[PET-OMAD-S (machine-learned potential)] Al3PBiSb (P3m1): frequency of the lowest Γ-point optical mode (negative values denote imaginary frequencies) = 28.75 1/cm
[rVV10] TaSnS₂Se₂ (P3m1, trigonal): atomic volume = 23.0 Å3/atom
[mBJ] SrB₂S₄ (Cccm, orthorhombic) (remark: doubtful): directionally averaged hole effective mass (harmonic mean) = 0.901 mₑ
[r2SCAN] TaNb₃AsP₃ (Pmm2, orthorhombic): electronic DOS in a window of about ±0.2 eV centered on the Fermi energy = 0.116 states/eV per atom
[HSE06] BaMnSn (P4/nmm): G_H = 23.79 GPa, VRH Young's modulus = 57.81 GPa, highest Gamma-point phonon wavenumber of the calculated cell = 178.7 1/cm, maximum spin magnetic moment on a single atom = 4.645 μB, isotropic Poisson ratio (VRH) = 0.215, isotropic aggregate V_P = 3.482 km/s
[HISS] yttrium monotelluride (YTe) (P4/nmm, tetragonal): theoretical VBM–CBM gap = 0.00 eV; vs lab value: YTe (Fm-3m): band gap = 0 eV (a metal, no gap)
[TM] MnPd₂Pb (Fm-3m, cubic), biaxial ε_∥ = -1.2%, (001) plane: electronic DOS in a window of about ±0.2 eV centered on the Fermi energy = 0.459 states/eV per atom, average v_F = 6.661 10⁵ m/s, spin polarization P close to the Fermi level = -9.03 %, maximum spin magnetic moment on a single atom = 3.992 μB, E(ε) − E(0) = 0.143 meV/atom, mean in-plane stress σ_∥ (positive = tensile) = -0.212 GPa
[r2SCAN] dinickel boride (Ni₂B) (I4/mcm, tetragonal), pressure: 1.5 GPa (remark: without LO-TO splitting): highest Γ-point phonon frequency = 502 1/cm
[r2SCAN] yttrium dialuminide (YAl₂) (P6/mmm, hexagonal): average v_F = 6.581 10⁵ m/s
[PET-MAD-S 1.6 (machine-learned potential)] MgGa₂ (C2/c, monoclinic): atomic volume = 18.5 Å3/atom; vs lab value: MgGa2 (P63/mmc): volume = 19.01 Å³/atom (diffraction)
[PBEsol] SbB₃O₆ (C2, monoclinic) (remark: doubtful): directionally averaged hole effective mass (harmonic mean) = 2.459 mₑ
[PBEsol] ordered Sb₀.₅As₀.₅Bi₃ (R3m, rhombohedral): atomic volume = 32.6 Å3/atom
[Stillinger-Weber (force field)] Cd₆S₄TeSe (Cm, monoclinic): bulk modulus B = 56 GPa
[HSE06] ordered Sr₀.₅Ca₀.₅Mg (C2/m, monoclinic): theoretical VBM–CBM gap = 0.00 eV
[LDA] Pb₂Ge₃ (R-3m, rhombohedral), using the Sn₂Ge₃ cell parameters: electronic DOS in a window of about ±0.2 eV centered on the Fermi energy = 0.210 states/eV per atom
[r2SCAN+rVV10] Pb₂Sn₂Se₂STe (Cm, monoclinic) (remark: doubtful: the gap is so narrow that the bands may be inverted): CBM effective mass = 0.11 mₑ